C1 Pb1 Si4 (space group Imm2, No. 44) by PBEsol => mean atomic volume 19.0 Å³/atom
Ru1 W1 (space group P-1, No. 2) by PET-OMat-S (machine-learned potential) => mean atomic volume 15.0 Å³/atom
m-hafnium oxide, pressurized to 6 GPa by PBEsol => mean atomic volume 11.0 Å³/atom; vs observed: HfO2 (P21/c) at ambient pressure: volume = 11.53 Å³/atom (diffraction)
Ba1 H1 In1 Sn1 (space group P3m1, No. 156) by PET-OMat-S (machine-learned potential) => mean atomic volume 27.1 Å³/atom
Al2 Mo1 Pt1 (space group P4/mmm, No. 123), under biaxial strain of -3% in the (001) plane by r²SCAN => mean atomic volume 14.4 Å³/atom
Fe1 Mn5 (space group P-62m, No. 189) by MACE-MPA-0 (machine-learned potential) => mean atomic volume 10.8 Å³/atom
Ba1 Ca1 In2 Mg2 (space group P-3m1, No. 164) by PBEsol => mean atomic volume 30.1 Å³/atom
N1 O1 S2 (space group P-1, No. 2), pressurized to 8 GPa by PET-OMAD-S+D3(BJ) (machine-learned potential) => mean atomic volume 13.0 Å³/atom
Y3RuZn2 (space group P4/mmm) by r²SCAN => mean atomic volume 21.6 Å³/atom
Mo1 V6 (space group R-3, No. 148) by HSE06 => mean atomic volume 13.3 Å³/atom
Hf2S (space group P-3m1) by r²SCAN => mean atomic volume 19.2 Å³/atom
Cd4 Se5 Te1 Zn2 (space group P3m1, No. 156), pressurized to 2 GPa by Stillinger-Weber (force field) => mean atomic volume 26.0 Å³/atom